Simulation summary

BeIn2Si4As8 (space group I-4, #82)
functional: r2SCAN+rVV10
mean atomic volume: 22.3 Å³/atom

Rb2CuTaS4 (space group Fddd)
functional: r2SCAN+rVV10
mean atomic volume: 27.5 Å³/atom
observed: volume = 28.19 Å³/atom (diffraction)

Dy2O2Te (space group C2/c)
functional: r2SCAN
mean atomic volume: 19.2 Å³/atom
observed: Dy2O2Te (I4/mmm): volume = 19.09 Å³/atom (diffraction)

AuCrS2 (space group R-3m)
functional: r2SCAN+rVV10
mean atomic volume: 18.9 Å³/atom
observed: AuCrS2 (R3m): volume = 18.78 Å³/atom (diffraction)

Li3Pd4Pb (space group I4/mmm)
functional: r2SCAN
mean atomic volume: 14.7 Å³/atom

Ta2BSe2 (space group P-3m1, #164)
functional: r2SCAN+D4
mean atomic volume: 18.1 Å³/atom

TlAgHfTe3 (space group P21/m)
functional: r2SCAN
mean atomic volume: 30.6 Å³/atom

Hg2P2Se6 (space group P-1, #2)
functional: rev-vdW-DF2
mean atomic volume: 25.7 Å³/atom
observed: Hg2P2Se6 (C2/c): volume = 25.06 Å³/atom (diffraction)